kesterite-type copper zinc tin sulphide | hybrid DFT (HSE06) | calculated energy band gap 1.31 eV
C4MoSc2Ta (P63/mmc) | DFT (PBEsol) | ξ_0 (clean limit) 24 nm | product λ⟨ω²⟩ of EPC constant and mean square phonon frequency 1516 meV² | superconducting gap variation over the Fermi surface 107 % | defect-free London length λ_L 78 nm | electron-phonon-coupling-weighted log-average phonon energy 31.8 meV
Fe6MnRh (R-3m) | DFT (r2SCAN) | volume 12.6 Å³ per atom
LiAlS4 (P21/c) | DFT (r2SCAN) | formation energy per atom -0.87 eV atom⁻¹
Heusler Cu2ZrAl (Fm-3m) | DFT (PBE) | formation energy per atom -0.37 eV atom⁻¹
O8Pb2Si2Th (R-3m) | r2SCAN+rVV10 | formation energy per atom -2.77 eV atom⁻¹
cubic lanthanum(III) hydride | DFT (r2SCAN) | volume 10.8 Å³ per atom
As2Li3Sc (P-3m1) | DFT (r2SCAN) | formation energy per atom -1.05 eV atom⁻¹
calcium wolframate (CaWO4) (I41/a) | PBEsol, at 300 K with vibrations | PBEsol volume at 300 K including vibrational effects 12.99 Å³ per atom; vs observed: volume 13.03 Å³/atom (diffraction)
Th3AlC (Pm-3m) | DFT (r2SCAN) | net magnetic moment μ 0.00 μ_B/atom
calcium yttrium aluminate (CaYAlO4) (I4mm) | DD-r2SCANH with spin-orbit coupling | calculated energy band gap 6.34 eV
Ac2ClTe3 (P21/c) | hybrid DFT (HSE06) | calculated smallest valence-to-conduction band separation at the same k-point 1.28 eV
TiTaRu2 (R-3m) | anisotropic Eliashberg theory in r2SCAN | superconducting transition temperature from anisotropic Eliashberg theory with the r2SCAN functional 9.7 K
Y2BiSc3O9 (P63cm), temperature: 300 | DFT (r2SCAN) | r2SCAN-BTE phonon thermal conductivity at 300 K, maximised over all directions 5.90 W/m-K | isotopically pure average lattice thermal conductivity at 300 K (r2SCAN, BTE) 5.68 W/m-K | 4ph scattering rate Γ_4ph normalised by the total rate for heat-carrying modes at 300 K (BTE with r2SCAN force constants) 6 % | Λ at κ_cum/κ_L = 0.5 (r2SCAN phonon BTE, 300 K) 81.6 nm
Al4AuCu (I41/amd) | DFT (r2SCAN) | energy width ΔE of the transparent range above the lowest plasmon resonance 0.00 eV | energy width of the hyperbolic regime 0.00 eV | C* (CIE L*C*h) 27 | CIELAB lightness 62 | a* (CIE 1976 L*a*b*) 16 | b* value -22
AuNa3Te2 (R-3c) | r2SCAN+rVV10 | volume 30.4 Å³ per atom
AlAs2CuLi2 (P-4m2) | DFT (r2SCAN) | net magnetic moment μ 0.00 μ_B/atom
AuLiO2 (C2/m) | r2SCAN+rVV10 (remark: without LO-TO splitting) | highest-frequency Γ mode without LO–TO splitting 578 cm^-1
IMn2Sb (R-3m) | r2SCAN+rVV10, averaged at 300 K | mean hole effective mass m_h* 0.71 m₀
Ag2CsPS4 (C2) | DFT (PBEsol) | formation energy per atom -0.49 eV atom⁻¹
L10 CdPt | DFT (PBEsol) | ρ(300 K) for 8 nm × 8 nm wire 14.1 μΩ cm
Y2Ti3MoO12 (P-1) | DFT (r2SCAN) | optical dielectric constant 5.11 | lowest optical phonon frequency 74 cm^-1 | highest zone-centre phonon wavenumber with the longitudinal-optical (LO) correction 905 cm^-1
Br3LiNa2 (P-3m1) | DFT (r2SCAN) | α_V K_T (r2SCAN, 300 K) 3.26 MPa/K | r2SCAN adiabatic barocaloric coefficient dT/dp at 300 K 25.1 K/GPa
BaGeP2Se6 (P21) | r2SCAN+rVV10, for one domain at 0 K | abs(d_33) 0.0 pC/N